| formula | symmetry | case | method | remark | result | experimental value |
|---|---|---|---|---|---|---|
| MgSbSe2I | C2/m, no. 12 | - | PBEsol+D3(BJ) | doubtful: it includes the strain energy of another functional's geometry | heat of formation -0.80 eV atom⁻¹ | - |
| Ti4Ni4In2BiSb | I-4, no. 82 | - | r2SCAN | - | average volume per atom 17.5 Å3/atom | - |
| Sr2Ag | Pnnm | - | r2SCAN | - | calculated density 3.591 g/cc; ⟨d_NN⟩ 3.186 Å; lattice parameter a 7.411 Å; cell length b 7.788 Å; lattice constant c 4.537 Å; average nearest-neighbor distance at the 6-coordinate Ag site 3.192 Å | - |
| NbRhGe | F-43m, no. 216 | - | PET-OMAD-S (machine-learned potential) | - | wavenumber of the lowest-lying optical phonon at the Brillouin zone centre (negative if imaginary) 205.8 cm⁻¹; orientation-averaged phonon thermal conductivity at 300 K 32.35 W/(m·K); directionally averaged lattice thermal conductivity at 300 K without isotope scattering 34.49 W/(m·K) | - |
| Sr2CaLaIr | P4/mmm | - | r2SCAN | - | product of resistivity and electron mean free path along the c direction 30.72 10⁻¹⁶ Ω m² | - |
| beta-GaSe | P63/mmc | +1% biaxial strain in the (10-10) plane | HSE06+D3 | - | theoretical band-gap energy 1.93 eV | unstrained GaSe (P63/mmc): band gap = 2.01 eV (295 K, photoluminescence peak) |
| Sc2RhNi | P4/mmm, no. 123 | - | MACE-MPA-0 (machine-learned potential) | - | heat of formation -0.76 eV atom⁻¹ | - |
| Sc2Hf2O5Se2 | I4/mmm, no. 139 | - | vdW-DF-C09 | doubtful: it includes the strain energy of another functional's geometry | heat of formation -3.08 eV atom⁻¹ | - |
| ZnHgTi2O6 | R3, no. 146 | - | HSE06 | - | theoretical band-gap energy 3.95 eV | - |
| LaPdCuZn | R3m | - | PBEsol | - | average volume per atom 19.4 Å3/atom | - |
| ScGaN2 | P2/m, no. 10 | +2.4% isotropic strain within the (100) plane | LDA | - | theoretical E_g^dir 1.052 eV | - |
| CuCNSe | P63mc, no. 186 | in the CuCNS lattice | r2SCAN | without LO-TO splitting | highest Γ-point phonon frequency 2288 cm⁻¹ | - |
| AgLiCu2Br4 | I222, no. 23 | in the KLiCu2Br4 lattice | PET-OMAD-S (machine-learned potential) | - | wavenumber of the lowest-lying optical phonon at the Brillouin zone centre (negative if imaginary) -27.15 cm⁻¹ | - |
| HfNb2Si2C5 | R3m | - | PET-OMat-S (machine-learned potential) | - | average volume per atom 13.2 Å3/atom | - |
| TiRuAl2 | F-43m, no. 216 | - | vdW-DF3-opt1 | - | heat of formation -0.56 eV atom⁻¹ | - |
| In4S4TeSe | Imm2 | - | PET-OMAD-S (machine-learned potential) | - | transverse wave speed c_T in a polycrystalline solid 1.571 km s⁻¹; Debye temperature (elastic) 165.7 K | - |